formula & space group & case & theory & remark & result & experiment \\
\hline
Li-aegirine (FeLiSi2O6) & C2/c, monoclinic & - & r2SCAN+rVV10 & not the ground state & cell volume per atom 10.4 Å³/atom & volume = 10.39 Å³/atom (diffraction) \\
ZnBeMgTe3 & P3m1, trigonal & - & r2SCAN+D3(BJ) & - & electron effective mass 0.17 m₀ & - \\
GaAl3As4 & I-42m & Hg substituting for Al (site 1 of 2), 1 in 12 & GGA-PBEsol & - & energy of substitution 1.71 eV & - \\
In4Sr2Ba3(10-11) surface & P-3m1, trigonal & 13.8 Å film & GGA-PBEsol & - & mean density of states in a window of roughly ±0.2 eV centred on EF 0.706 states/eV per atom & - \\